Simulation summary

Formula	Symmetry	Case	lab value	Functional	Remark	Volume [Å3/atom]
TiZrPb2O6	P4/mmm	at 5 GPa	-	GGA-PBE	-	13.1
Pt3Co3Fe2	P-4m2	+0.8% biaxial strain in the (001) plane	-	GGA-PBE	-	13.2
GeSi2N4	R3m	-	-	GGA-PBEsol	-	8.8
rutile (TiO2)	-	-0.75% uniaxial strain along [001]	unstrained TiO2 (P42/mnm): volume 10.41 Å³/atom (diffraction)	Buckingham (force field)	-	10.1
Ti3C2Si	P63/mmc	+1.6% biaxial strain in the (0001) plane	unstrained Ti3C2Si (P63/mmc): volume 11.96 Å³/atom (diffraction)	MACE-MPA-0 (machine-learned potential)	-	12.3
Fe2CoNi	I-4m2	-2.4% uniaxial strain along [110]	-	GGA-PBEsol	-	10.7
AlScYN3	I4mm	at 9 GPa	-	GGA-PBEsol	-	11.1
ZrTi7N8	C2/m	+0.5% biaxial strain in the (001) plane	-	GGA-PBEsol	-	9.7
TiMo5	P4/mmm	+1% uniaxial strain along [100]	-	EAM (force field)	-	15.9
Hf5C2N3	R-3m	+2.4% biaxial strain in the (0001) plane	-	MACE-MPA-0 (machine-learned potential)	-	12.3
Al2CuAg	Pmm2	-	-	EAM (force field)	doubtful: it relaxed to a cell whose proportions differ from the given one's by over 8%	15.8
magnesioferrite (Fe2MgO4)	-	-	volume 10.43 Å³/atom (diffraction)	GGA-PBE	not the ground state	11.1
moganite (SiO2)	C2/c	+1% uniaxial strain along [001]	unstrained SiO2 (C2/c): volume 12.67 Å³/atom (298 K, diffraction)	GGA-PBEsol	-	13.2
CuMgO2	R-3m	-	-	PET-OMat-S (machine-learned potential)	-	9.7
WTaS2Te2	P-6m2	-	-	PBE+D3(BJ)	-	21.1
AlIn2Sb3	I-4m2	-	-	PET-OMat-S (machine-learned potential)	-	34.3
Hf4S5Te3	Pm	+1.5% uniaxial strain along [010]	-	PBE+D3(BJ)	-	24.9
WSO6	P4/mmm	-	-	PET-OMAD-S (machine-learned potential)	-	11.9
SiGe	Ama2	-1.6% uniaxial strain along [100]	-	GGA-PBEsol	-	21.2
HfZr3O8	Amm2	+1.5% biaxial strain in the (001) plane	-	PET-OMAD-S+D3(BJ) (machine-learned potential)	-	11.1
Pd2LaSb2	P4/nmm	+0.5% biaxial strain in the (100) plane	-	MACE-MPA-0 (machine-learned potential)	-	23.4
wurtzite GaN	P6_3mc	-1.5% biaxial strain in the (11-20) plane	unstrained GaN (P63mc): volume 11.52 Å³/atom (diffraction)	GFN1-xTB (tight binding)	-	12.7
CuCo	C2/m	-	-	GGA-PBE	-	11.5
ZnGa2S4	I-42m	-	-	PET-OMAD-S (machine-learned potential)	-	20.3
Cd6Se5Te	Cm	-1.6% biaxial strain in the (100) plane	-	LDA	-	27.9
V2CaO6	Fm-3m	-	-	PET-MAD-S 1.6+D3(BJ) (machine-learned potential)	-	11.2
Ti2WNbO8	Pm	-1% biaxial strain in the (001) plane	-	LDA	-	10.5
SbGaAs2	Cm	-	-	GGA-PBEsol	-	25.2
Sn2NiCu5	Pmm2	-1.2% uniaxial strain along [001]	-	PET-OMat-S (machine-learned potential)	-	14.1
Ga	Cmce	-	volume 19.47 Å³/atom (diffraction)	SevenNet-0 (machine-learned potential)	doubtful: it relaxed to a cell whose proportions differ from the given one's by over 8%	20.3
Al2InP3	Cmc2_1	-	-	CHGNet 0.3.0 (machine-learned potential)	-	22.2
PtS2	P-3m1	-	volume 18.26 Å³/atom (diffraction)	GFN1-xTB (tight binding)	-	16.2